Measurements on CoPd (alloy, Fm-3m) at ambient pressure find an ordered moment of 2 μB (for Co, neutron diffuse scattering). Calculations on CoPd (space group No. 166) (9 GPa) with r²SCAN-L yield a density of states within about 0.2 eV of the Fermi level of 1.036 states/eV per atom, a mean Fermi velocity of 3.677 10⁵ m/s, a spin polarisation near the Fermi level of -74.86 % and a largest spin moment on one atom of 1.917 μB.

Calculations on AgCuGa4Ni6 (space group No. 139) ((100) biaxial strain, ε = +2%) with HSE06 yield a density of states within about 0.4 eV of the Fermi level of 0.331 states/eV per atom, an energy relative to the unstrained cell of 7.460 meV/atom and a mean in-plane stress, positive in tension of 4.528 GPa.

Calculations on lutetium bismuthide (LuBi) (space group No. 221) with PBEsol yield a volume of 26.9 Å³ per atom.

Calculations on CdCl6Ge (space group No. 148) with r²SCAN yield an electron effective mass of 0.52 electron masses.